First-principles data

r2SCAN+D4 predicts that CsICl2 (cesium dichloroiodide) (P63/mmc) (using the RbICl2 cell parameters) has a computed energy gap of 2.66 eV.
In experiments on unstrained NiWO4 (wolframite, P2/c), the band gap is 2.97 eV. TASK predicts that wolframite nickel tungstate (-2% isotropic strain within the (001) plane) (remark: not the ground state) has a computed energy gap of 1.48 eV.
r²SCAN predicts that PdAuNiSn (P3m1) has a computed energy gap of 0.00 eV.
revTPSS predicts that Heusler HfCo2Ga has a computed energy gap of 0.00 eV.
r2SCAN0 predicts that RbMgBiBr6 (P312) has a computed energy gap of 5.31 eV.
Experimentally, KLuS2 (R-3m) has an optical gap of 4.03 eV (at room temperature, by photoluminescence excitation, on Eu-doped single-crystalline platelets). r²SCAN predicts that KLuS2 (R-3m) (on the lattice of KInS2) has a computed energy gap of 2.59 eV.
In the lab, BiNbO4 (phase not stated) shows a band gap of 3.5 eV. HISS gives BiNbO4 (bismuth niobate) (Cmc21) a computed energy gap of 4.34 eV.
r2SCAN0 predicts that ScPdAs (F-43m) has a computed energy gap of 1.44 eV.
M06-2X predicts that CdIn4P4Se (R3m) (using the CdGa4P4Se cell parameters) has a computed energy gap of 4.15 eV.
evGW0@r2SCAN predicts that PdHgF6 (R-3) (using the NiHgF6 cell parameters) has a computed energy gap of 4.76 eV.
HISS+SOC gives Rh3P3I5Br (P31m) a computed energy gap of 0.29 eV.
HISS+SOC predicts that Sc3PtGa5 (P-62m) has a computed energy gap of 0.00 eV.
TASK gives ZnInAsTe (R3m) a computed energy gap of 1.13 eV.
evGW0@r2SCAN predicts that RbNaAg2Se2Te4 (C2) has a computed energy gap of 0.60 eV.
HSE predicts that AlBN2 (Pmn21) has a computed energy gap of 5.66 eV.
HSEsol gives CaNb2O6 (C2/m) (-1% biaxial strain in the (001) plane) a computed energy gap of 5.36 eV.